{"compound": "Lu2MgO4", "space_group": "I4/mmm", "system": "at 4.5 GPa", "method": "LDA", "unit cell dimension a [angstrom]": 3.635, "c lattice constant [angstrom]": 11.23, "crystallographic density Dx [g/cm3]": 9.815, "mean nearest-neighbour distance [angstrom]": 1.950, "shortest center-to-vertex distance in the O coordination polyhedron [angstrom]": 1.817, "first-shell O bond distance (max.) [angstrom]": 2.057}
{"compound": "HfO2", "space_group": "P42/nmc", "system": "+2% uniaxial strain along [001]", "method": "HSE06@PBE", "calculated lowest direct bandgap [eV]": 6.586, "observed": "unstrained HfO2 (monoclinic, P21/c): smallest direct gap 5.61 eV (powder, 300 K, diffuse reflectance)"}
{"compound": "Ge2BiSbTe5", "space_group": "Cm", "system": "+1% biaxial strain in the (010) plane", "method": "GGA-PBE", "elastic strain energy [meV atom⁻¹]": 1.052, "mean in-plane stress σ∥ (positive = tensile) [GPa]": 0.501}
{"compound": "ZrTi3O8", "space_group": "P1", "system": "+0.5% biaxial strain in the (001) plane", "method": "GGA-PBE", "unit cell dimension a [angstrom]": 3.901, "lattice parameter b [angstrom]": 5.706, "c lattice constant [angstrom]": 7.683, "crystallographic density Dx [g/cm3]": 4.011, "mean nearest-neighbour distance [angstrom]": 1.932, "shortest center-to-vertex distance in the O coordination polyhedron [angstrom]": 1.866}
{"compound": "Co2VHfSi2", "space_group": "Pmc21", "method": "GGA-PBEsol", "calculated energy band gap [eV]": 0.0}
{"compound": "MnPO4", "space_group": "Cmcm", "system": "+2% biaxial strain in the (001) plane, other dimensions held", "method": "GGA-PBE", "net magnetic moment μ [Bohr magnetons per atom]": 0.7}
{"compound": "NiAs-type MnSe", "space_group": "P63/mmc", "system": "+3% biaxial strain in the (0001) plane, other dimensions held", "method": "GGA-PBEsol", "maximum local spin moment [μ_B]": 4.144}
{"compound": "4H-ZnS", "space_group": "P63mc", "system": "started as P63mc (form 2)", "method": "PET-OMat-S+D3(BJ) (machine-learned potential)", "relative energy vs. the wurtzite polymorph [meV atom⁻¹]": -1.81}
{"compound": "ordered Cd0.5Zn0.5Te", "space_group": "R3m", "system": "-3.6% biaxial strain in the (0001) plane", "method": "bond-order (force field)", "elastic strain energy [meV atom⁻¹]": 17.46, "mean in-plane stress σ∥ (positive = tensile) [GPa]": -2.780}
{"compound": "HfZrN2", "space_group": "P4/mmm", "method": "PET-OMat-S (machine-learned potential)", "G_Hill [GPa]": 131.4, "Hill-averaged Young's modulus [GPa]": 334.8, "second-order elastic constant C11 [GPa]": 412.1, "second-order elastic constant C12 [GPa]": 209.2, "second-order elastic constant C13 [GPa]": 118.9, "second-order elastic constant C33 [GPa]": 504.1}
{"compound": "ordered WS0.5Se1.5", "space_group": "P3m1", "system": "-2.4% biaxial strain in the (0001) plane", "method": "HSE06@PBE", "calculated energy band gap [eV]": 1.4}
{"compound": "alpha-NiS", "system": "+1% biaxial strain in the (0001) plane", "method": "LDA", "average volume per atom [Å^3/atom]": 13, "observed": "unstrained NiS (P63/mmc): volume 13.71 Å³/atom (300 K, diffraction)"}
{"compound": "ordered Ge0.5Si0.5O2", "space_group": "Pc", "system": "+3% biaxial strain in the (001) plane, other dimensions held", "method": "PBE0@PBE", "calculated energy band gap [eV]": 7.3}
{"compound": "Hf3Sr2BaO9", "space_group": "P-3m1", "method": "LAK", "reciprocal of the direction-averaged inverse hole effective mass [m_0]": 1.264}
{"compound": "cubic perovskite FeSrO3", "space_group": "Pm-3m", "system": "no spin", "method": "GGA-PBE", "remark": "doubtful", "D(E) averaged from about 0.4 eV below to about 0.4 eV above EF [states/eV per atom]": 1.244}
{"compound": "GaAs", "space_group": "P63mc", "system": "on the lattice of GaP", "method": "PET-OMat-S (machine-learned potential)", "remark": "without LO-TO splitting", "top zone-centre optical mode [cm^-1]": 293, "observed": "GaAs (P63mc): highest zone-centre phonon 267 cm⁻¹ (nanostructure, Raman scattering at room temperature)"}
{"compound": "Sr5Sb3O12", "space_group": "P-1", "system": "+0.8% uniaxial strain along [010]", "method": "MACE-MPA-0 (machine-learned potential)", "elastic strain energy [meV atom⁻¹]": 0.381, "longitudinal stress in uniaxial tension (+) or compression (−) [GPa]": 1.042}
{"compound": "Ga4Na9", "space_group": "Cmcm", "system": "on the lattice of Na9Sn4", "method": "GGA-PBEsol", "D(E) averaged from about 0.4 eV below to about 0.4 eV above EF [states/eV per atom]": 0.476}
{"compound": "Cd6SSe3Te2", "space_group": "C2/m", "method": "PET-MAD-S 1.6 (machine-learned potential)", "formation energy per atom [eV atom⁻¹]": -0.6}
{"compound": "Sn3SeTe2", "space_group": "C2/m", "method": "GGA-PBEsol", "average volume per atom [Å^3/atom]": 29}
{"compound": "ordered InTe0.5Se0.25S0.25", "space_group": "P3m1", "system": "+4.5% biaxial strain in the (0001) plane", "method": "PET-MAD-S 1.6+D3(BJ) (machine-learned potential)", "average volume per atom [Å^3/atom]": 33}
{"compound": "In3ScBi2Sb2Te12", "system": "sheet", "method": "GGA-PBE", "remark": "doubtful", "ionization potential (IP) [eV]": 5.2}
{"compound": "ordered Ta0.5Nb0.5N", "space_group": "P-3m1", "method": "SevenNet-0 (machine-learned potential)", "G_Hill [GPa]": 65.34, "Hill-averaged Young's modulus [GPa]": 179.6, "second-order elastic constant C11 [GPa]": 297.5, "second-order elastic constant C12 [GPa]": 163.6, "second-order elastic constant C13 [GPa]": 285.4, "second-order elastic constant C33 [GPa]": 436.5}
{"compound": "Cu3Co5", "space_group": "Fmm2", "system": "-0.5% biaxial strain in the (010) plane", "method": "GGA-PBEsol", "D(E) averaged from about 0.2 eV below to about 0.2 eV above EF [states/eV per atom]": 0.970, "spin polarization near EF [%]": -67.21, "maximum local spin moment [μ_B]": 1.594, "elastic strain energy [meV atom⁻¹]": 0.799, "mean in-plane stress σ∥ (positive = tensile) [GPa]": -2.112}
{"compound": "VGaPb2O6", "space_group": "P4/mmm", "system": "at 12 GPa", "method": "vdW-DF-cx", "average volume per atom [Å^3/atom]": 11}
{"compound": "ordered Hg0.5Zn0.5Se", "space_group": "P3m1", "method": "GGA-PBEsol", "formation energy per atom [eV atom⁻¹]": -0.4}
{"compound": "CdZnGeO4", "space_group": "Pmc21", "method": "CHGNet 0.3.0 (machine-learned potential)", "remark": "without LO-TO splitting", "top zone-centre optical mode [cm^-1]": 627}
{"compound": "Al3PAs2", "space_group": "P3m1", "system": "on the lattice of Ga3PAs2", "method": "PET-OMAD-S (machine-learned potential)", "bulk modulus [GPa]": 76}
{"compound": "WMoTe4", "space_group": "P-6m2", "method": "GLLB-SC", "conduction-band effective mass [m_0]": 0.42}
{"compound": "NiAs-type NbS", "method": "r²SCAN", "formation energy per atom [eV atom⁻¹]": -1.1}
{"compound": "HgZn2SeTe2", "space_group": "P3m1", "method": "PET-OMAD-S (machine-learned potential)", "G_Hill [GPa]": 19.25, "Hill-averaged Young's modulus [GPa]": 51.04, "second-order elastic constant C11 [GPa]": 79.28, "second-order elastic constant C12 [GPa]": 35.16, "second-order elastic constant C13 [GPa]": 30.66, "second-order elastic constant C33 [GPa]": 87.83}
{"compound": "ordered W0.5Mo0.5SSe", "space_group": "P-6m2", "system": "-0.5% biaxial strain in the (0001) plane", "method": "PBE+D3(BJ)", "unit cell dimension a [angstrom]": 3.195, "c lattice constant [angstrom]": 12.48, "crystallographic density Dx [g/cm3]": 7.557, "mean nearest-neighbour distance [angstrom]": 2.464, "shortest center-to-vertex distance in the S coordination polyhedron [angstrom]": 2.416, "first-shell S bond distance (max.) [angstrom]": 2.416}